UNi4Zn (F-43m): theory against experiment

Lattice constant a: lab: 6.813 Å (powder, X-ray diffraction) | calculated: r2SCAN 6.791 Å; PBEsol 6.764 Å